First-principles data

According to r2SCAN+rVV10, lead scandium niobate (Pb₂ScNbO₆) (space group R3, No. 146) has a cell volume per atom of 13 Å³ per atom.
According to hybrid DFT (HSE06), V14Se3S25 (space group P3) has a calculated direct gap Eg^dir of 0.94 eV.
At the DFT (r2SCAN) level, LaCd₂ (space group P6/mmm, No. 191) shows an E_form of -0.4 eV per atom.
According to DFT (r2SCAN), MnRhTe (space group F4̄3m, No. 216) has a magnetization M of 1.4 Bohr magnetons per atom.
According to r2SCAN+U, Co₂Ga₂O₅ (space group C2/m, No. 12) has a cell volume per atom of 10 Å³ per atom.
At the r2SCAN+rVV10 level, cesium sulfide (Cs₂S) (space group P4/nmm, No. 129) shows a cell volume per atom of 40 Å³ per atom. In the lab, Cs2S (Pnma) shows a volume of 39.93 Å³/atom (diffraction).
At the r2SCAN+rVV10 level, ordered In₀.₅Ga₀.₅Br (space group Pmma, No. 51) shows a magnetization M of 0.0 Bohr magnetons per atom.
At the a learned potential, which relaxed it where DFT didn't level, LiMgSbO₄ (space group C2/m, No. 12) shows a relaxed volume (MLIP only) of 10.19 Å³ per atom, a formation energy ΔEf predicted by a machine-learned interatomic potential (MLIP) for its own relaxed structure of -2.253 eV per atom and a MLIP hull distance at the MLIP-optimized geometry of 47 meV/atom.
According to DFT (r2SCAN), RhVO4 (space group Cmmm) has a cell volume per atom of 10 Å³ per atom.
According to DFT (r2SCAN), SrCrO₂ (space group Amm2, No. 38) has a cell volume per atom of 14 Å³ per atom.
According to DFT (r2SCAN), SrCuF₄ (space group Cmc2₁, No. 36) has a mass density of 4.61 g/cm3, an energy above the convex hull of competing phases of 42 meV/atom and a cohesive energy of 4.55 eV per atom.
At the DFT (r2SCAN) level, CaAu₂O₃ (space group Pccm, No. 49) shows an E_form of -1.1 eV per atom.
According to DFT (PBE), K2MgH4 (space group I4/mmm) has a calculated direct gap Eg^dir of 3.87 eV.
According to a Pourbaix diagram (r2SCAN+U, with tabulated energies of ions and oxides), trirutile cobalt tantalate has a highest atomic fraction in aqueous or gaseous species (excluding O and H atoms) at pH 0 over the potential range 1.23 to 1.8 V of 33 %, a V(O-containing solid products)/V(parent) at maximum ΔG_pbx over 1.23 to 1.8 V, pH 0 of 0.8 and a max. ΔG_pbx (pH 0, 1.23 to 1.8 V) of 0.07 eV per atom.
According to DFT (r2SCAN), Ba₂CuF₆ (space group Cmce, No. 64) has a cell volume per atom of 15 Å³ per atom. Experiment gives Ba2CuF6 (Cmce) a volume of 15.09 Å³/atom (diffraction).
According to DFT (r2SCAN), CdNi(CN)4 (space group I4/mmm) has a cell volume per atom of 19 Å³ per atom.
According to DFT (r2SCAN), LiCuFe₂Te₄ (space group I4̄2m, No. 121) has a mass density of 5.34 g/cm3, an energy above the convex hull of competing phases of 57 meV/atom and a cohesive energy of 3.27 eV per atom.
At the DFT (r2SCAN) level, La₂CuNiO₅ (space group C2/m, No. 12) shows a magnetization M of 0.0 Bohr magnetons per atom.
According to DFT (PBEsol), CeThN₃ (space group P2₁/c, No. 14) has a magnetization M of 0.0 Bohr magnetons per atom.
According to HSEsol, Ba₂SrTeO₆ (space group R3̄, No. 148) has a calculated direct gap Eg^dir of 5.74 eV, a mass density of 6.33 g/cm3 and an energy above the convex hull of competing phases of -54 meV/atom.
At the r2SCAN+U fit to orders level, FeScO₃ (space group R3m, No. 160) (transition: Néel) shows a Weiss constant from a fit to ordered spin states of -1258 K.
At the DFT (r2SCAN) level, CaYFeH₅ (space group Imm2, No. 44) shows a magnetization M of 0.0 Bohr magnetons per atom.
According to r2SCAN+D4, fluorosilane (SiH₃F) (space group Pnma, No. 62) has a cell volume per atom of 13 Å³ per atom.
At the hybrid DFT (HSE06) level, lithium metaphosphate (LiPO₃) (space group I4̄2d, No. 122) shows a calculated bandgap of 7.9 eV.